Computed values

r2SCAN+U predicts that ScPuO₄ (R3̄m, #166) has a NN Pu–O separation of 2.09 Å and a NN Sc–O separation of 2.13 Å.

HSE06 gives TaNbCTe₂ (P3m1, #156) a theoretical energy gap including spin-orbit interaction of 0.00 eV.

r2SCAN gives Yb5Pb3 (P63/mcm) a 5d-projected electron count per Yb site in the occupied bands of 1.6, a normalized first moment of the occupied Yb 5d projected density of states about EF of -2.59 eV, a 4f-projected electron count per Yb site in the occupied bands of 13.8, a normalized first moment of the occupied Yb 4f projected density of states about EF of -0.36 eV, a 6s-projected electron count per Pb site in the occupied bands of 1.3 and a normalized first moment of the occupied Pb 6s projected density of states about EF of -8.45 eV.

r2SCAN+U predicts that Cs2MnSiO4 (Cmc21) has an electron effective mass for density of states calculations of 0.43 m₀, a CB effective density of states at room temperature of 7.2e+18 cm^-3, an energy distance to the next-lowest conduction band with the same spin orientation of 1.34 eV, a hole effective mass of 2.8 m₀, a density of states effective mass of holes of 7.9 m₀ and a hole effective density of states (Nv) at room temperature of 5.6e+20 cm^-3.

r2SCAN+rVV10 gives CaMgTe₂ (Pmmn, #59) a ΔEf of -1.44 eV atom⁻¹.

In experiments on BaTe (Fm-3m), the bulk modulus is 29.4 GPa. r2SCAN+rVV10 predicts that rock-salt barium telluride has a B0 of 32 GPa.

r2SCAN gives PbMgHg₂F₈ (P2/m, #10) an energy above hull (E_hull) of 65 meV/atom, an energy of cohesion of 3.38 eV atom⁻¹, a D_calc of 7.49 g/cc and a ΔEf with SOC of -2.302 eV atom⁻¹.

r2SCAN gives Rb₆Cu₂O₅ (Cm, #8) a volume of 21.8 A^3/atom.

r2SCAN predicts that Zr6CoRh (I4/mmm) has a Zr 4d PDOS at EF (states/eV/Zr atom) of 0.65, a Co 3d PDOS at EF (states/eV/Co atom) of 0.33 and a Rh 4d PDOS at EF (states/eV/Rh atom) of 0.33.

r2SCAN predicts that RhZn₃ (I4/mmm, #139) has an imaginary part of the interband dielectric function at 3 eV of 14 and an imaginary part of the interband dielectric function at 5 eV of 8.8.

r2SCAN gives CsCuGaF₆ (Imma, #74) an electron effective mass m* of 12.00 m₀.

r2SCAN gives TaVMo₁₄ (Cmmm, #65) a volume of 15.6 A^3/atom.

r2SCAN gives NiSi₃ (P2₁/m, #11) a D_calc of 4.24 g/cc.

r2SCAN predicts that In₂Sn₅ (Immm, #71) has a volume-normalised absorption cross-section of a small spherical particle in water over 400–700 nm of 5.1 μm²/μm³ and a volume-normalised absorption cross-section of a small spherical particle in water over 700–1350 nm of 1.4 μm²/μm³.

r2SCAN predicts that Ca(BF4)2 (C2/c) has an electron effective mass m* of 0.71 m₀.

r2SCAN gives Ca₂MgCu₄ (I4/mcm, #140) a volume of 20.5 A^3/atom.